First-principles data

GaAl3SbPAs2 (Amm2) / HSE / avg. distance from Sb to its 4 NNs 2.584 Å
Ba2SeH2 (P-3m1), point defect H_i⁰, 30-atom host supercell, chemical potentials taken from the elemental phases / PET-OMat-S (machine-learned potential) / formation energy 0.63 eV
Bi3SbV4O16 (P2) / r²SCAN (remark: doubtful: two programs disagree under PBEsol) / m_e* 1.53 m_e
magnesium zinc telluride (MgZn2Te3) (Cmc21), (110)-oriented surface, film 12.8 angstroms in thickness / BLYP / CBM depth below vacuum 3.03 eV
Pd3Te2, (010) film, about 11 Å thick / GGA-PBEsol / lattice parameter a 5.434 Å / b lattice parameter 6.481 Å / mean distance to the closest neighbouring atom 2.628 Å / distance between the outermost atomic planes 8.820 Å
NaPrO2 (I41/amd), (001) surface, 5.4 Å film / GGA-PBEsol / magnetic moment 0.50 μ_B/atom
SnMoSe3Te (Pm), sheet, 2 layers / r2SCAN+rVV10 / cleavage energy 0.35 J m-2
RbPtO6I (P312), (11-20)-oriented surface, film 7.8 angstroms in thickness / r²SCAN / IP 6.32 eV
scandium tin antimonide (Sc10Sn3Sb3) (P31m), point defect In_Sb, sublattice concentration 1/9 / GGA-PBEsol / substitution energy E_sub 1.33 eV
LaHCl2 (R3m), point defect V_La⁰, 28 atoms per supercell / r2SCAN+D3(BJ) (remark: doubtful: differences from other cells or methods may come from unequal k-meshes, smearings or other settings) / largest on-site spin moment 0.275 μB
strontium calcium mercury arsenide (SrCaHgAs2) (Cmc21), (110)-oriented surface, film 12.7 angstroms in thickness / HSE / calculated electronic band gap 1.07 eV
intermetallic CoCu2 (Fm-3m), (111)-oriented surface, film 12.5 angstroms in thickness / GGA-PBEsol / calculated electronic band gap 0.00 eV
ordered Mg0.2Zn0.8O (Immm), point defect Al_Zn (site 1 of 2), sublattice concentration 1/20 / r2SCAN+SOC / calculated width of the largest electronic gap close to E_F 1.998 eV / calculated HOMO-LUMO energy gap ΔE_HL 0.000 eV [expt.: Mg0.2Zn0.8O (alloy, wurtzite, P63mc): optical gap 3.75 eV (film, 300 K, nominal composition, Mg fraction 0.1725 by EDX, Tauc plot of absorption)]
titanium chromium silicide (Ti3Cr2Si3) (P63/mcm), point defect H_i⁰, 32-atom host supercell, chemical potentials taken from the elemental phases / HSE (remark: doubtful: it includes the strain energy of another functional's geometry) / formation energy -0.51 eV
Li2RhGa (F-43m) / LAK / volume 13.7 Å³ per atom [expt.: volume 13.72 Å³/atom (diffraction)]
intermetallic Sc2MoMn (P4mm) / PET-OMat-S (machine-learned potential) / C44 46.66 GPa / ν_H 0.262 / polycrystalline longitudinal elastic wave velocity v_l 5.140 km/s / transverse acoustic velocity v_T in polycrystalline form 2.920 km/s / Debye characteristic temperature from elastic data 367.2 K
tantalum iridium silicide (TaIrSi) (Pnma), (001)-oriented surface, film 7.3 angstroms in thickness / GGA-PBEsol / surface energy γ 3.09 J m-2
Hf6CN5 (Cmmm), (010)-oriented surface, film 13.6 angstroms in thickness / HSE / E_vac − E_F 1.96 eV
intermetallic TiTaMo4 (Cmmm), (100)-oriented surface, film 4.4 angstroms in thickness / r2SCAN+SOC / E_vac − E_F 4.50 eV
Ti2Pt2Cu2InAl (P-4m2), point defect W_Ti (14-fold site), sublattice concentration 1/8 / BEEF-vdW (remark: doubtful) / substitution energy E_sub 2.45 eV
V4N2PAs (P-6m2) / GGA-PBEsol / heat of formation -0.97 eV atom⁻¹
WPd7 (I4/mmm), Cu substituting for Pd (next to 8 Pd and 4 W), 3.57% Cu / AM05 / electronic DOS in a window of about ±0.4 eV centered on the Fermi energy 0.869 states/eV per atom
indium gallium selenide (InGaSe3) (P21/m), 2D form, 1-layer-thick film / HSE12 (remark: doubtful) / IP 6.53 eV
intermetallic Zr2CoNiBi2 (P-4m2) / r²SCAN / bulk modulus 123 GPa
barium titanium manganese selenide (Ba2TiMnSe6), film with its surfaces parallel to the (10-10) planes, thickness ≈ 12 Å, Te substituted for the outermost Se / r²SCAN / electronic DOS in a window of about ±0.2 eV centered on the Fermi energy 0.269 states/eV per atom / degree of spin polarisation around E_F 12.46 % / largest on-site spin moment 3.159 μB
Li2MnTeO6 (C2), (100)-oriented surface, film 4.7 angstroms in thickness / HSE / magnetic moment 0.30 μ_B/atom
lanthanum aluminum tin silicide (La2Al4SnSi3) (Amm2) / mBEEF / heat of formation -0.33 eV atom⁻¹
intermetallic Ti5ZnAl2 (C2/m), point defect Pb_Al, sublattice concentration 1/8 / vdW-DF2 (remark: doubtful: it includes the strain energy of another functional's geometry) / substitution energy E_sub 2.04 eV
niobium telluride (Nb5Te4) (I4/m), (110)-oriented surface, film 7.3 angstroms in thickness / r2SCAN+SOC / electronic DOS in a window of about ±0.2 eV centered on the Fermi energy 0.522 states/eV per atom
yttrium scandium germanide (YScGe2) (Pmc21), (110)-oriented surface, film 9.4 angstroms in thickness / optB86b-vdW / E_vac − E_F 3.26 eV
barium copper tungsten oxide (Ba2CuWO6) (I4/mmm), point defect N_O (5-fold site), sublattice concentration 1/24 / HSE (remark: doubtful: it includes the strain energy of another functional's geometry) / substitution energy E_sub 6.36 eV
Ga2Al4N3P3 (Cm), point defect V_Ga⁰ (3-fold site), 24-atom host supercell, chemical potentials taken from the elemental phases / HSE (remark: doubtful: it includes the strain energy of another functional's geometry) / formation energy 5.34 eV